Q: What does r2SCAN meta-GGA give for ordered CaMg$_{1.5}$Zn$_{0.5}$ (P6$_3$/mmc, hexagonal)?
A: The cell volume per atom is 26 Å³ per atom.

Task: estimate the r²SCAN+rVV10 result for NaBeBO$_3$ (C2/m, monoclinic).
Answer: cell volume per atom 10 Å³ per atom

Q: What does r²SCAN+U give for Ni$_2$MnGeO$_6$ (R3, rhombohedral)?
A: The cell volume per atom is 10 Å³ per atom.

In the lab, LuTe (Fm-3m) shows a volume of 26.48 Å³/atom (diffraction).
Q: What does r2SCAN meta-GGA give for lutetium monotelluride (P$\bar{6}$m2, hexagonal)?
A: The cell volume per atom is 28 Å³ per atom.

Q: What does r²SCAN+rVV10 give for NaBaLaI$_3$Br$_3$ (P$\bar{6}$, hexagonal)?
A: The cell volume per atom is 33 Å³ per atom.

Task: estimate the r2SCAN meta-GGA result for Ag$_3$In(CN)$_6$ (P$\bar{3}$1m, trigonal).
Answer: cell volume per atom 20 Å³ per atom

Experiment gives AgNbO3 (Pbcm) a volume of 12.15 Å³/atom (292 K, diffraction).
Task: estimate the vdW-DF-cx result for silver niobate (P4mm, tetragonal).
Answer: cell volume per atom 12 Å³ per atom

Task: estimate the r2SCAN meta-GGA result for InHfF$_7$ (Cmcm, orthorhombic).
Answer: cell volume per atom 16 Å³ per atom

Task: estimate the r2SCAN meta-GGA result for YCd$_2$In (Fm$\bar{3}$m, cubic).
Answer: cell volume per atom 24 Å³ per atom

Q: What does r²SCAN+rVV10 give for BaCdSb$_2$ (P4/nmm, tetragonal)?
A: The cell volume per atom is 32 Å³ per atom.

Experiment gives CaCd2As2 (P-3m1) a volume of 23.99 Å³/atom (diffraction).
Q: What does HSE06 hybrid DFT give for CaCd$_2$As$_2$ (P$\bar{3}$m1, trigonal)?
A: The cell volume per atom is 24 Å³ per atom.

Q: What does HSE06 hybrid DFT give for Ra$_2$SrF$_6$ (I4/mmm, tetragonal)?
A: The cell volume per atom is 20 Å³ per atom.

Q: What does r2SCAN meta-GGA give for Li₇AuN₂ (Cmmm)?
A: The cell volume per atom is 13 Å³ per atom.

Q: What does r2SCAN meta-GGA give for TlCuS (P4/nmm, tetragonal)?
A: The cell volume per atom is 21 Å³ per atom.

Task: estimate the r2SCAN meta-GGA result for PtGeP (P21/c).
Answer: cell volume per atom 17 Å³ per atom

Task: estimate the r2SCAN meta-GGA result for K2Au5P2 (R-3m).
Answer: cell volume per atom 26 Å³ per atom

Task: estimate the r2SCAN meta-GGA result for KLiHfTe$_3$ (Cmcm, orthorhombic).
Answer: cell volume per atom 30 Å³ per atom

Task: estimate the r²SCAN+rVV10 result for PbGe2S3 (Pnma).
Answer: cell volume per atom 23 Å³ per atom

Q: What does r²SCAN+rVV10 give for RbB2F7 (P1)?
A: The cell volume per atom is 14 Å³ per atom.

Task: estimate the r2SCAN meta-GGA result for ThRhP (P-6m2).
Answer: cell volume per atom 20 Å³ per atom

Task: estimate the r2SCAN meta-GGA result for CaZn$_4$Al$_2$Ge$_2$ (P4/mmm, tetragonal).
Answer: cell volume per atom 17 Å³ per atom

Q: What does r²SCAN+rVV10 give for ZnAu$_2$Cl$_4$ (I$\bar{4}$, tetragonal)?
A: The cell volume per atom is 23 Å³ per atom.

Q: What does r2SCAN meta-GGA give for V5Al (P-3m1)?
A: The cell volume per atom is 14 Å³ per atom.

Q: What does r2SCAN meta-GGA give for LaAgAl4Ge2 (R-3m)?
A: The cell volume per atom is 21 Å³ per atom.

Task: estimate the r²SCAN+rVV10 result for Ba$_3$Pt$_4$Sb$_2$ (P$\bar{6}$2m, hexagonal).
Answer: cell volume per atom 28 Å³ per atom

Task: estimate the r²SCAN+rVV10 result for CsAs (P$\bar{6}$2m, hexagonal).
Answer: cell volume per atom 43 Å³ per atom

Q: What does r2SCAN meta-GGA give for Lu2IrH2 (I4/mmm)?
A: The cell volume per atom is 14 Å³ per atom.

Q: What does r2SCAN meta-GGA give for CdZnGe2O6 (Pbca)?
A: The cell volume per atom is 12 Å³ per atom.

Q: What does r2SCAN meta-GGA give for BaSr$_2$TiO$_5$ (P4/mmm, tetragonal)?
A: The cell volume per atom is 15 Å³ per atom.

Q: What does GGA-PBEsol give for SrY$_3$Pt$_2$As$_4$ (R3m, rhombohedral)?
A: The cell volume per atom is 23 Å³ per atom.

Q: What does optB88-vdW give for SnAsBr (P$\bar{3}$m1, trigonal)?
A: The cell volume per atom is 33 Å³ per atom.

Q: What does r²SCAN+rVV10 give for K$_2$BeTe$_2$ (Ibam, orthorhombic)?
A: The cell volume per atom is 32 Å³ per atom.